DFT results

We ran HSE06 on cubic ZnMnIn2F6 in #225 (under uniaxial strain of -3% in the [110] direction) and found that its calculated Eg is 3.62 eV.
In the lab, unstrained WC (P-6m2) shows a band gap of 0 eV (a metal, no gap). We ran HSE06 on α-tungsten monocarbide (under uniaxial strain of -1.5% in the [11-20] direction) and found that its calculated Eg is 0.00 eV.
We ran r2SCAN+D4 on tetragonal Bi2Yb4O in #139 (remark: doubtful: it includes the strain energy of another functional's geometry) and found that its ΔEf is -1.94 eV atom⁻¹.
We ran PET-OMat-S (machine-learned potential) on tetragonal Al4Nb2Sc in #139 and found that its min. optical phonon freq. at Γ (imag. as negative) is 129.5 cm^-1.
When rhombohedral lithium aluminum disulfide (LiAlS2) in #160 is calculated with r²SCAN, the threshold energy for strong absorption (10 per micrometer) is 4.907 eV, the reflectivity at 589 nm is 16.71 %, the refractive index n (λ = 589 nm) is 2.383, the optical constant k at λ = 589 nm is 0.000, the refractive index n (λ = 193 nm) is 3.174 and the optical constant k at λ = 193 nm is 1.940.
We ran PBEsol on monoclinic ZnHgSe2 in #8 (ordering with Cm symmetry, 54% of pairs unlike) and found that its volume is 25.5 Å^3/atom.
We ran rev-vdW-DF2 on orthorhombic Bi2S2Te in #71 and found that its ΔEf is -0.24 eV atom⁻¹.
We ran DD-RSH-CAM on tetragonal ZrCa2O4 in #139 and found that its calculated Eg is 5.95 eV.
When MgZn3Te4 in P3m1 is calculated with PBEsol, the electron effective mass is 0.10 m₀.
We ran PET-OMat-S (machine-learned potential) on tetragonal Sc5Sb4Se in #87 and found that its bulk modulus is 67 GPa.
When rhombohedral Ta2Pb2BaO8 in #160 is calculated with HSEsol, the calculated Eg is 4.82 eV.
We ran PET-MAD-S 1.6+D3(BJ) (machine-learned potential) on orthorhombic C4H10N2O4 in #56 (under biaxial strain of +2% in the (010) plane) and found that its strain energy per atom is 0.502 meV/atom and its mean biaxial stress (tension positive) is 0.456 GPa.
We ran TASK on hexagonal OsO2F4 in #169 (under biaxial strain of +1.5% in the (0001) plane) and found that its calculated minimum direct energy gap is 2.545 eV.
When SnAs4Se7 in P-3m1 is calculated with HSE06, the calculated minimum direct energy gap is 0.613 eV.
We ran revTPSS on monoclinic Mg3AsCl3 in #6 and found that its electron effective mass is 0.33 m₀.
When KGaTe2 in I-42d (on the lattice of AgGaTe2) is calculated with MN15, the calculated minimum direct energy gap is 4.161 eV.
Experimentally, Co0.75Mn0.25 (alloy, Fm-3m) has an ordered moment of 0.6 μB (for Co, average moment). When MnCo3 in P4/mmm is calculated with LDA, the DOS near EF (about ±0.2 eV) is 1.600 states/eV per atom, the spin polarization near the Fermi level is -24.79 % and the largest local magnetic moment (spin contribution) is 2.579 Bohr magnetons.
We ran SevenNet-0 (machine-learned potential) on monoclinic PbTl2Ge2Te4 in #12 and found that its bulk modulus is 15 GPa.
When tetragonal Rh5IrTi2 in #139 is calculated with HSE06 (remark: doubtful: it includes the strain energy of another functional's geometry), the ΔEf is -0.81 eV atom⁻¹.
We ran r²SCAN on Ba4CaTe5 in R-3m and found that its calculated Eg is 1.90 eV.
We ran r2SCAN-L on Sc5GeS4 in I4/m (remark: doubtful: it includes the strain energy of another functional's geometry) and found that its ΔEf is -1.83 eV atom⁻¹.
When cubic HgPdZrMg in #216 is calculated with r²SCAN, the C44 is 47.34 GPa, the ν_VRH is 0.372, the vL (polycrystal) is 4.108 km/s, the transverse sound velocity vt of the polycrystalline aggregate is 1.854 km/s and the elastic Debye temperature θD is 233.8 K.
When rhombohedral Co3FeSc2 in #166 (under biaxial strain of +0.8% in the (0001) plane) is calculated with PBEsol, the lattice parameter a is 4.913 Å, the mass per unit volume is 6.760 g/cm³, the avg. NN distance rNN is 2.493 Å, the shortest Fe–X distance (X in the first shell) is 2.367 Å, the maximum first-shell bond length around iron is 2.367 Å and the out-of-plane strain ε⊥ for the (0001) orientation is -0.349 %.
We ran vdW-DF-cx on CBr3F in Pnma (remark: doubtful) and found that its electron effective mass is 1.38 m₀.
We ran HSE06 on Pu4SeS3 in Pm-3m (+0.8% biaxial strain in the (001) plane) and found that its calculated Eg is 0.00 eV.
In experiments on unstrained NiS (P63/mmc), the volume is 13.60 Å³/atom (diffraction). When α-NiS in P63/mmc (-2.25% biaxial strain in the (0001) plane) is calculated with r²SCAN, the volume is 12.9 Å^3/atom.
When rhombohedral Li5HF4 in #166 (+4.5% (0001) biaxial strain, out-of-plane dimension fixed) is calculated with HSE06, the calculated minimum direct energy gap is 6.827 eV, the directionally averaged hole effective mass (harmonic mean) is 1.496 m₀, the strain energy per atom is 14.64 meV/atom and the mean biaxial stress (tension positive) is 6.426 GPa.
When rhombohedral Ca2TlKBr6 in #146 is calculated with PET-OMAD-S (machine-learned potential), the volume is 33.9 Å^3/atom.
When hexagonal Co5Ir in #189 (+3.6% shear, axes [1-100] and [0001]) is calculated with PBEsol, the DOS near EF (about ±0.2 eV) is 1.230 states/eV per atom, the spin polarization near the Fermi level is -8.50 %, the largest local magnetic moment (spin contribution) is 1.652 Bohr magnetons, the strain energy per atom is 5.130 meV/atom and the shear component of the stress tensor is 4.085 GPa.
Measurements on unstrained NbTe2 (C2/m) find a band gap of 0 eV (a metal, no gap). When NbTe2 in P63/mmc (+2% biaxial strain in the (0001) plane, other dimensions held) is calculated with HSE06+D3(BJ), the calculated Eg is 0.00 eV.
When BaAl2ZrO6 in R-3 is calculated with revTPSS (remark: doubtful), the directionally averaged hole effective mass (harmonic mean) is 2.189 m₀.
We ran HSE06 on orthorhombic Hg4BeSe3S2 in #44 and found that its calculated Eg is 0.36 eV.